Simulation summary

Nb3Br8 (space group R-3m)
functional: HSEsol
calculated band gap: 1.08 eV
measured: optical gap 0.37 eV (layer-dimerized low-temperature phase, single crystal, FTIR transmission spectroscopy)

β-gallium sesquioxide (space group C2/m), geometry optimized with r2SCAN
functional: DD-r²SCANH with spin-orbit coupling
calculated least direct gap: 5.50 eV
measured: smallest direct gap 4.9 eV (β, ARPES)

monoclinic dibarium titanate
functional: rVV10
volume: 18.1 Å³/atom
measured: volume 17.61 Å³/atom (diffraction)

C40 NbSi2 (space group P6222)
functional: vdW-DF-cx
volume: 14.5 Å³/atom
measured: volume 14.60 Å³/atom (diffraction)

RbCu2VS4 (space group Ama2)
functional: HSE06+D3
calculated least direct gap: 2.26 eV
measured: band gap 1.45 eV (optical measurement)

face-centered cubic gold
functional: r2SCAN
isotropic shear modulus: 18.5 GPa
isotropic Young's modulus: 53.5 GPa
isotropic Poisson's ratio: 0.442
elastic constant C11: 169 GPa
elastic constant C12: 147 GPa
elastic constant C13: 147 GPa
measured: shear modulus 27 GPa, Young's modulus 80 GPa (fcc, 293 K), Poisson's ratio 0.423 (polycrystal, drawn rod, static lateral contraction), C11 192.44 GPa (single crystal, 296.5 K), C12 157 GPa (fcc, single crystal, 298 K)

Na2SiO3 (disodium metasilicate) (space group Cmc21)
functional: B3LYP
volume: 13.0 Å³/atom
measured: volume 12.58 Å³/atom (diffraction)

Heusler Co2FeGe
functional: vdW-DF2
lattice constant a: 5.889 Å
measured: a = 5.743 Å (powder X-ray diffraction)

CsCdInTe3 (space group C2/c)
functional: PBE+D3
lattice constant a: 12.566 Å
lattice constant b: 12.566 Å
lattice constant c: 24.583 Å
cell angle β: 97.38 degrees

Fe3P (space group I-4)
functional: HSE06+D3
lattice constant a: 9.109 Å
lattice constant c: 4.449 Å
measured: a = 9.1, c = 4.45 Å (tetragonal)

alpha-KHF2 (space group I4/mcm)
functional: revPBE+D3
highest phonon at Γ with LO-TO splitting: 1718 cm⁻¹

Ba3NiTa2O9 (barium nickel tantalate) (space group P-3m1)
functional: r2SCAN
formation energy: -3.05 eV/atom

SmBiW2O9 (space group Pnma)
functional: SCAN
volume: 14.1 Å³/atom
measured: volume 14.09 Å³/atom (293 K, diffraction)

Bi2Fe4O9 (space group Pbam)
functional: PBE+U
remark: in its own antiferromagnetic order
magnetic moment: 0.00 μB/atom

β-plumbic oxide
functional: r²SCAN+D4
calculated band gap: 0.00 eV
measured: optical gap 1.7 eV (β)

Be2C (diberyllium carbide) (space group Fm-3m)
functional: r²SCANh
calculated band gap: 2.04 eV

antifluorite dimagnesium germanide
functional: revPBE+D3
formation energy: -0.28 eV/atom
measured: formation enthalpy -115 kJ/mol (298 K, derived from thermodynamic data)

Tl3VS4 (space group I-43m)
functional: LAK
formation energy: -0.81 eV/atom

corundum-type dititanium trioxide (space group R-3c)
functional: MS2
lattice constant a: 5.100 Å
lattice constant c: 13.724 Å
measured: a = 5.15, c = 13.61 Å (α-Al2O3 type)

ZrSnS3 (space group Pnma)
functional: BEEF-vdW
calculated band gap: 1.19 eV
measured: band gap 1.16 eV (powder, optical measurement)

KF (space group Fm-3m)
functional: BEEF-vdW
TO phonon at Γ: 160 cm⁻¹
measured: zone-centre TO phonon 191 cm⁻¹ (300 K, absorption spectra)

CrBr3 (space group R-3)
functional: revPBE+D3
remark: D3 may have made this false; the highest of several in any direction
LO phonon at Γ: 303 cm⁻¹

SrMg3SiN4 (space group I41/a)
functional: rVV10
lattice constant a: 11.646 Å
lattice constant c: 13.629 Å
measured: a = 11.495, c = 13.512 Å (293 K, diffraction)

Sr2ZnSn2OS6 (space group P-421m)
functional: PBEsol
lattice constant a: 9.624 Å
lattice constant c: 6.274 Å
measured: a = 9.664, c = 6.33 Å (tetragonal)